DFT results

rhombohedral magnesium germanium nitride in R3m, no. 160 (uniaxially strained by -0.5% along [0001]) was studied in HSE06, where its volume equals 11.8 Å³ per atom.
Within r²SCAN-L, tetragonal SrNi₂Si₂N in I4/mmm, no. 139 (uniaxially strained by +2% along [100]) is found to have a volume of 14.7 Å³ per atom.
tetragonal YAu₄Ag₂ in I4/mmm, no. 139 was studied in r²SCAN+SOC, where its volume equals 19.2 Å³ per atom.
Measurements on Ba2CaB2O6 (C2/m) find a volume of 13.76 Å³/atom (diffraction). Within PET-OMAD-S (machine-learned potential), rhombohedral Ba₂CaB₂O₆ in R3̄m, no. 166 is found to have a volume of 13.6 Å³ per atom.
trigonal LiZrSe₂ in P3̄m1, no. 164 was studied in r²SCAN+SOC, where its volume equals 20.2 Å³ per atom.
Within LDA, Heusler TaRu₂Al in Fm3̄m, no. 225 is found to have a volume of 14.1 Å³ per atom.
Within r²SCAN, NaScSe2 in R-3m is found to have a volume of 23.0 Å³ per atom.
Within SevenNet-0 (machine-learned potential), monoclinic ordered ZnS₀.₈Se₀.₂ in Cm, no. 8 is found to have a volume of 20.9 Å³ per atom.
orthorhombic Hf₂ZrNbN₄ in Pmmm, no. 47 was studied in r²SCAN, where its volume equals 11.4 Å³ per atom.
Experiment gives Al2O3 (R-3c) a volume of 8.53 Å³/atom (diffraction). Within r²SCAN, Al2O3 in R-3 is found to have a volume of 8.9 Å³ per atom.
Within HSE06, monoclinic SrZn₂PbTeSe₃ in Pm, no. 6 is found to have a volume of 29.1 Å³ per atom.
cubic CaMg₃Te₄ in Pm3̄m, no. 221 was studied in TM, where its volume equals 27.3 Å³ per atom.
CaRu2GeP in Fmm2 was studied in r²SCAN, where its volume equals 16.9 Å³ per atom.
Si3C2Ge in I-4m2 (+3% biaxial strain in the (100) plane) was studied in GGA-PBEsol, where its volume equals 13.3 Å³ per atom.
cubic potassium hexafluorotantalate in Fm3̄m, no. 225 was studied in SCAN, where its volume equals 23.1 Å³ per atom.
tetragonal CsRbBr₂F₂ in I4mm, no. 107 (pressure: 1 GPa) was studied in B3LYP+SOC, where its volume equals 29.5 Å³ per atom.
In3Ga2AlAs6 in P-4m2 was studied in GGA-PBEsol, where its volume equals 25.3 Å³ per atom.
tetragonal ordered BeSe₀.₅Te₀.₅ in I4̄2d, no. 122 (+1.5% biaxial strain parallel to (100)) was studied in vdW-DF-cx, where its volume equals 20.1 Å³ per atom.
Within r²SCAN, GaBNSb in P3m1 (+1.2% biaxial strain in the (0001) plane) is found to have a volume of 15.4 Å³ per atom.
Experimentally, unstrained LaCuO3 (R-3c) has a volume of 11.54 Å³/atom (diffraction). Within HSE06, rhombohedral perovskite LaCuO₃ (-1.5% biaxial strain parallel to (101̄0)) is found to have a volume of 11.6 Å³ per atom.
Within vdW-DF3-opt1, rhombohedral SrMgSe₂ in R3̄m, no. 166 (+1% biaxial strain parallel to (0001)) is found to have a volume of 25.1 Å³ per atom.
CsKCd2P2 in C2/m was studied in HISS, where its volume equals 30.2 Å³ per atom.
Within PET-OMAD-S (machine-learned potential), rhombohedral NaSr₂AgCl₆ in R3, no. 146 is found to have a volume of 27.4 Å³ per atom.
Within r²SCAN, Mo₂AlC MAX phase is found to have a volume of 13.2 Å³ per atom.
monoclinic CsKAgSb in P2₁/m, no. 11 was studied in vdW-DF-cx, where its volume equals 36.7 Å³ per atom.
When LiI (Fm-3m) is measured, the volume is 27.00 Å³/atom (diffraction). Within HSE06, zincblende lithium iodide in F4̄3m, no. 216 is found to have a volume of 32.8 Å³ per atom.
Within r²SCAN+SOC, orthorhombic LaAuSe₂ in Pnnm, no. 58 (-4.5% biaxial strain parallel to (010)) is found to have a volume of 27.8 Å³ per atom.
Within GGA-PBEsol, orthorhombic Pb₃S₂Se in Cmcm, no. 63 is found to have a volume of 26.7 Å³ per atom.
Within GGA-PBEsol, orthorhombic Zr₃MoRu₂Si₃ in Amm2, no. 38 is found to have a volume of 15.8 Å³ per atom.
Within SevenNet-l3i5 (machine-learned potential), tetragonal Rb₂HfCl₄Br₂ in I4/mmm, no. 139 is found to have a volume of 33.5 Å³ per atom.
Within WC, LiHfRhGe in F-43m is found to have a volume of 14.8 Å³ per atom.
Within MS0, K4SeSO6 in P3m1 is found to have a volume of 18.7 Å³ per atom.